Simulation summary

1. magnesium boronitride (space group P4/mmm, tetragonal): PET-MAD-S 1.6 (machine-learned potential) cell volume per atom 10.7 Å3/atom; vs lab value: Mg3BN3 (P63/mmc): volume = 12.46 Å³/atom (diffraction)
2. C3A (space group I4/mmm, tetragonal): SevenNet-0+D3(BJ) (machine-learned potential) cell volume per atom 11.5 Å3/atom; vs lab value: Ca3Al2O6 (Pm-3m): volume = 13.43 Å³/atom (diffraction)
3. TiFeO₄ (space group I4̄m2, tetragonal), Os replacing Fe (OsFe), 1 out of 5: r2SCAN+rVV10 (remark: doubtful) energy of substitution -0.05 eV
4. PtCuZn₃ (space group C2/c, monoclinic): r2SCAN+SOC (remark: doubtful: it includes the strain energy of another functional's geometry) heat of formation -0.31 eV per atom